DFT results

## Li2CO3 in C2/m
HSE06@PBE results
theoretical band gap: 6.58 eV
lab value: Li2CO3 (C2/c): optical gap 7.5 eV (roughly, between 7.1 and 7.6 eV by the onset's assumed shape, at 295 K, by reflection electron energy loss spectroscopy)

## tetragonal Fe$_2$CoAl in #123, (110)-oriented surface, 3.8 Å film
DFT-PBE results
DOS within ~0.2 eV of E$_F$: 0.841 states/eV per atom
near-E$_F$ spin polarization: -55.09 %
maximum local spin moment: 2.476 μB

## orthorhombic KFe$_2$S$_3$ in #63, (110)-oriented surface, 6.7 Å film
PET-OMat-S (machine-learned potential) results
surface energy σ: 0.10 J/m2

## monoclinic Ta$_2$WC$_3$ in #11
DFT-PBE results
DOS within ~0.4 eV of E$_F$: 0.381 states/eV per atom

## In2GaAl2P5 in R3m, (11-20) surface, 4.0 Å film
DFT (LDA) results
E$_{vac}$ − E$_{CBM}$: 3.94 eV

## orthorhombic Nb$_2$WMoS$_8$ in #25
optB88-vdW results
DOS within ~0.4 eV of E$_F$: 0.387 states/eV per atom

## trigonal In$_2$GaSb$_3$ in #156, neutral antisite Sb on the In sublattice (Sb$_{In}$) (site 1 of 2), 24-atom cell, from the pure elements
SevenNet-0 (machine-learned potential) results
ΔE$_f$: 0.64 eV

## monoclinic Pb$_6$SSe$_5$ in #12, P on the Se site (P$_{Se}$) (site 3 of 3), 20% P
DFT-PBE results
lattice constant a: 22.60 Å
length of lattice vector b: 4.293 Å
cell length c: 7.522 Å
average nearest-neighbor distance at the 6-coordinate dopant site: 2.940 Å
change in cell volume per atom: -3.232 %

## hexagonal Ni$_2$SeS in #187
DFT-PBE results
DOS within ~0.2 eV of E$_F$: 0.663 states/eV per atom
average Fermi velocity: 3.593 10⁵ m/s

## tetragonal CaNi$_2$Si$_2$ in #139, (100)-oriented surface, 6.0 Å film
DFT-PBE results
theoretical band gap: 0.00 eV

## RuAl2Co in Fm-3m, (110) surface, 6.2 Å film
DFT-PBE results
remark: doubtful: it includes the strain energy of another functional's geometry
surface energy σ: 2.26 J/m2

## trigonal PtNiAl$_3$ in #156, (11$\bar{2}$0)-oriented surface, 4.1 Å film
DFT (r2SCAN) results
average nearest-neighbour interatomic distance: 2.464 Å
film thickness t from the outermost nuclear positions: 2.149 Å
min. internuclear distance: 2.440 Å

## monoclinic AgCu$_2$Sn in #11, (100)-oriented surface, 10.0 Å film
DFT (LDA) results
remark: doubtful: it includes the strain energy of another functional's geometry
surface energy σ: 1.00 J/m2

## Al2TaVO8 in Cm, neutral O vacancy (site 7 of 8), 36-atom cell, from the pure elements
DFT (r2SCAN) results
remark: doubtful: it includes the strain energy of another functional's geometry
ΔE$_f$: 4.24 eV

## face-centered cubic cobalt, (311)-oriented surface, 13.8 Å film
RPBE results
near-E$_F$ spin polarization: -73.44 %
maximum local spin moment: 1.898 μB

## rhombohedral SbNbN$_2$Cl$_2$ in #160, 2D slab, 1 layer
PBE+D3(BJ) results
average nearest-neighbour interatomic distance: 2.314 Å
separation of the outermost nuclei along the surface normal: 6.606 Å
lattice constant a: 3.555 Å

## ZrHfTi2O8 in P2
MACE-MPA-0 (machine-learned potential) results
E$_{form}$: -3.40 eV/atom

## rhombohedral BiNbC$_2$ in #160
DFT-PBE results
theoretical band gap: 0.25 eV

## monoclinic SnGeSi$_2$O$_8$ in #6
DFT-PBEsol results
E$_{form}$: -2.15 eV/atom

## trigonal Co$_2$AlSi$_2$ in #164, (0001)-oriented surface, 4.6 Å film
DFT-PBE results
average nearest-neighbour interatomic distance: 2.344 Å
film thickness t from the outermost nuclear positions: 3.031 Å
min. internuclear distance: 2.328 Å

## trigonal MnFe$_5$Se$_6$ in #164, Sb on the Se site (Sb$_{Se}$) (site 2 of 3), 1 in 18
DFT (LDA) results
remark: doubtful
total magnetization of the cell: 19.61 μB

## orthorhombic Ti$_3$MoAl$_8$ in #44, neutral antisite Ti on the Al sublattice (Ti$_{Al}$) (site 1 of 8), 24-atom cell
DFT-PBEsol results
DOS within ~0.4 eV of E$_F$: 0.583 states/eV per atom

## CeSiO4 in I41/amd
DFT-PBE results
ε$_∞$ (isotropic average): 6.026

## trigonal PbSiGe$_2$ in #156, neutral antisite Si on the Ge sublattice (Si$_{Ge}$) (next to 3 Ge and 1 Pb), 32-atom cell, from the pure elements
DFT-PBE results
remark: doubtful: it includes the strain energy of another functional's geometry
ΔE$_f$: 0.17 eV

## trigonal GaAl$_3$N$_4$ in #156, (11$\bar{2}$0)-oriented surface, 4.7 Å film
DFT-PBE results
surface energy σ: 2.14 J/m2

## orthorhombic InAl$_2$As$_2$Sb in #44
hybrid DFT (HSE06) results
theoretical max. energy gap near E$_F$: 1.298 eV
theoretical gap between the highest occupied and lowest unoccupied levels: 1.298 eV

## tetragonal HfSi$_4$C$_5$ in #82, (100)-oriented surface, 7.1 Å film
DFT (LDA) results
remark: doubtful: the gap is so narrow that the bands may be crossed or inverted
theoretical band gap: 0.13 eV

## monoclinic InGaS$_3$ in #9
DFT-PBE results
conduction-band effective mass: 0.22 m₀

## hexagonal ZrReSi in #189, (10$\bar{1}$0)-oriented surface, 6.0 Å film
DFT (r2SCAN) results
work function φ: 4.01 eV

## orthorhombic Sn$_2$SiGeO$_8$ in #71
DFT (r2SCAN) results
harmonic average of the effective mass of holes over crystal directions: 1.375 m₀
Hill shear modulus: 126.7 GPa
isotropic Young's modulus in the Voigt–Reuss–Hill (VRH) scheme: 323.9 GPa
highest phonon frequency at q = 0 for the cell used in the calculation: 834.7 cm-1
mixing enthalpy with respect to Cmmm SnGeO$_4$ and Cmmm SnSiO$_4$: 3.107 meV per atom

## tetragonal cupric oxide in #131, (101)-oriented surface, 10.1 Å film
DFT (LDA) results
work function φ: 5.80 eV
lab value: CuO (tenorite, C2/c): work function 5.3 eV

## monoclinic AgCu$_7$O$_4$ in #10, P on the O site (P$_{O}$) (4-fold site), 1 in 8
DFT-PBE results
remark: doubtful: it includes the strain energy of another functional's geometry
ΔE$_{sub}$: 1.83 eV